[DD-RSH-CAM] trigonal Hf2TiS6 [P-3m1, #164], biaxially strained by -1% in the (0001) plane: calculated energy gap = 1.38 eV
[HSE03+SOC] tetragonal Sc2GeMoO8 [I-4, #82]: calculated energy gap = 3.50 eV
[HSE06 hybrid DFT] orthorhombic Sn3MgO4 [Amm2, #38]: calculated energy gap = 1.46 eV
[revTPSS] hexagonal HfMoP [P-62m, #189]: calculated energy gap = 0.00 eV
[HSE06 hybrid DFT] orthorhombic LaNiIn2Si [Imm2, #44], in the unit cell of LaPdIn2Si: calculated energy gap = 0.00 eV
[GW (G0W0@HSE06)] tetragonal AlB3N4 [P-4m2, #115], uniaxial [110] strain of -1.5%: calculated energy gap = 4.98 eV
[r2SCAN+D3(BJ)-ATM] rhombohedral MgGa2HfO6 [R3, #146], uniaxial [11-20] strain of +2.4%: calculated energy gap = 4.30 eV
[r2SCAN meta-GGA] rhombohedral ZnReO3 [R-3, #148], in the unit cell of ZnMnO3: calculated energy gap = 0.19 eV
[HSE06 hybrid DFT] rhombohedral vanadium trioxide, biaxially strained by +2% in the (11-20) plane (remark: doubtful: it relaxed to a cell whose proportions differ from the given one's by over 8%): calculated energy gap = 1.17 eV [experiment: unstrained V2O3 (monoclinic, antiferromagnetic insulator, C2/c): band gap = 0.75 eV (single crystal, optical conductivity)]
[HSE06 hybrid DFT] Na3PS4 [Pmn21]: calculated energy gap = 3.98 eV [experiment: Na3PS4 (P-421c): band gap = 4.05 eV (powder, UV-vis diffuse reflectance)]
[HSE12s] monoclinic ZrPtSSe3 [Pm, #6], in the unit cell of TiPtSSe3: calculated energy gap = 0.49 eV
[HSE06 hybrid DFT] Ta2NbV3Mn6 [Cmmm]: calculated energy gap = 0.00 eV
[SCAN] tetragonal HfZrNb2Si2 [I4mm, #107]: calculated energy gap = 0.00 eV
[evGW0@PBEsol] trigonal Sc2AlN3 [P-3m1, #164], -1.5% equibiaxial strain in (0001), other strain components zero: calculated energy gap = 1.55 eV
[r2SCAN+SOC] rhombohedral ordered Ti0.2Zr0.8 [R-3m, #166]: calculated energy gap = 0.00 eV
[WC] monoclinic Sc4PAsSb2 [P2/m, #10]: calculated energy gap = 0.00 eV
[WC] gamma-Ge3N4 [Fd-3m]: calculated energy gap = 2.11 eV
[SCAN+rVV10] Mg3ZnO4 [Cmmm], -1% biaxial strain in the (001) plane: calculated energy gap = 4.29 eV
[r2SCAN meta-GGA] tetragonal Sr2MnO4 [I4/mmm, #139], biaxially strained by -1.2% in the (100) plane (remark: not the ground state): calculated energy gap = 0.39 eV
[HSE03] trigonal Zr3GeSn2 [P3m1, #156]: calculated energy gap = 0.00 eV
[HSE06 hybrid DFT] hexagonal Li2Sr2PAs [P-6m2, #187], in the unit cell of Li2Ba2PAs: calculated energy gap = 1.44 eV
[DD-PBE0] hexagonal CsLiS [P-6m2, #187]: calculated energy gap = 3.94 eV
[r2SCAN+rVV10] trigonal Bi4Sb2S3 [P-3m1, #164]: calculated energy gap = 0.57 eV
[HSE06+D3(BJ)] monoclinic NbW2S4Te2 [Cm, #8], under 3 GPa: calculated energy gap = 0.00 eV
[GGA-PBEsol] trigonal CaAg2Te2 [P-3m1, #164]: calculated energy gap = 0.91 eV
[HSE06+D3(BJ)] monoclinic ordered SnS1.5Te0.5 [C2/m, #12]: calculated energy gap = 0.00 eV
[HSE06 hybrid DFT] A15 Mo3Sn, -3% equibiaxial strain in (001), other strain components zero: calculated energy gap = 0.00 eV
[HISS+SOC] BaAg2SnS2Te2 [C2]: calculated energy gap = 1.83 eV
[GGA-PBEsol] rhombohedral Al4AsBi3 [R3m, #160]: calculated energy gap = 0.00 eV
[HISS+SOC] rhombohedral BaSrS2O8 [R-3, #148]: calculated energy gap = 8.96 eV
[HSE06 hybrid DFT] triclinic CuAgZnSiSTe3 [P1, #1], biaxially strained by -0.8% in the (001) plane: calculated energy gap = 1.17 eV
[HSE06 hybrid DFT] rhombohedral ZnSnAsSb [R3m, #160]: calculated energy gap = 0.46 eV